Computed values

Calculations on trigonal Lu2NaHF6 (space group #143) with an estimate of Ce³⁺'s light (PBEsol ΔSCF and a learned potential's force constants) yield an estimated Stokes shift of Ce³⁺ of 0.50 eV and an estimated width of each of Ce³⁺'s two emission bands at 300 K of 356 meV.